hybrid DFT (HSE06) gives MgBe2P2 (#164) an average volume per atom of 14.2 Å³ per atom.
DFT (r2SCAN) gives corundum-type In2O3 an average volume per atom of 12.8 Å³ per atom. In the lab, it shows a volume of 12.61 Å³/atom (diffraction).
SOGGA predicts that Lu3ScGe4 (#8) has an average volume per atom of 19.9 Å³ per atom.
MACE-MPA-0 (machine-learned potential) gives Mn2Fe5Al (#139) an average volume per atom of 11.5 Å³ per atom.
DFT (PBEsol) predicts that Si5Ge3C2 (Cm) has an average volume per atom of 16.3 Å³ per atom.
PET-OMAD-S (machine-learned potential) gives LaLuW2O8 (C2) an average volume per atom of 13.0 Å³ per atom.
DFT (PBEsol) gives BaLa2Co (#164) an average volume per atom of 34.4 Å³ per atom.
DFT (r2SCAN) predicts that ScCuOS (#166) has an average volume per atom of 13.6 Å³ per atom.
hybrid DFT (HSE06) predicts that Hf6HgBiPb (#174) has an average volume per atom of 22.6 Å³ per atom.
PET-OMat-S (machine-learned potential) gives Ni2PdCd4 (I4/mmm) an average volume per atom of 16.8 Å³ per atom.
MACE-MPA-0 (machine-learned potential) predicts that monoclinic LaS2 has an average volume per atom of 23.3 Å³ per atom. Experimentally, LaS2 (Pnma) has a volume of 22.93 Å³/atom (diffraction).
DFT (PBEsol) gives Sc3MnRu2 (P4/mmm) an average volume per atom of 16.3 Å³ per atom.
DFT (PBEsol) predicts that ordered BaCoSi0.75Ge0.25 (#107) has an average volume per atom of 25.1 Å³ per atom.
DFT (r2SCAN) gives V2Pt (#69) an average volume per atom of 14.0 Å³ per atom.
DFT (PBEsol) gives TaW3Mo2 (#123) an average volume per atom of 15.8 Å³ per atom.
DFT (PBEsol) predicts that ScBi2O4I (P4/mmm) has an average volume per atom of 17.1 Å³ per atom.
hybrid DFT (HSE06) gives CsCuSe (#63) an average volume per atom of 37.8 Å³ per atom.
DFT (r2SCAN) predicts that AuSn4Sb3 (Pmn21) has an average volume per atom of 35.0 Å³ per atom.
HSE06+D3 gives ordered BaTe0.25Se0.75S (#8) an average volume per atom of 31.4 Å³ per atom.
PET-MAD-S 1.6 (machine-learned potential) predicts that MoIr2Rh4Ga (P4/mmm) has an average volume per atom of 14.0 Å³ per atom.
hybrid DFT (HSE06) gives ordered Cd0.8Zn0.2S0.2Se0.8 (#160) an average volume per atom of 27.1 Å³ per atom.
DFT (PBEsol) gives VW3Pd2 (P4mm) an average volume per atom of 14.8 Å³ per atom.
DFT (r2SCAN) predicts that NaAcPb2Se2S2 (#44) has an average volume per atom of 28.3 Å³ per atom.
PET-OMat-S (machine-learned potential) predicts that Y2PdGa2 (C2/m) has an average volume per atom of 21.7 Å³ per atom.
DFT (PBEsol) gives CsHfTe2 (#160) an average volume per atom of 32.6 Å³ per atom.
hybrid DFT (HSE06) predicts that tetragonal BaTiO3 (P4mm) has an average volume per atom of 12.9 Å³ per atom. In the lab, it shows a volume of 12.81 Å³/atom (298 K, diffraction).
PET-OMAD-S (machine-learned potential) gives Ba4Au3Zn (#25) an average volume per atom of 32.5 Å³ per atom.
DFT (r2SCAN) predicts that Sc4RhPd2Au (#166) has an average volume per atom of 18.0 Å³ per atom.
SevenNet-0 (machine-learned potential) predicts that ZnNbF6 (#149) has an average volume per atom of 13.8 Å³ per atom.
DFT (PBEsol) gives Chevrel-phase SrMo6S8 an average volume per atom of 18.3 Å³ per atom. Experiment gives it a volume of 18.81 Å³/atom (diffraction).
HSE12 predicts that BaMgGe (#129) has an average volume per atom of 28.8 Å³ per atom. In the lab, BaMgGe (P4/nmm) shows a volume of 28.42 Å³/atom (diffraction).
DFT (r2SCAN) predicts that CuAl2-type Ta2Ni (I4/mcm) has an average volume per atom of 15.5 Å³ per atom. In the lab, it shows a volume of 15.55 Å³/atom (diffraction).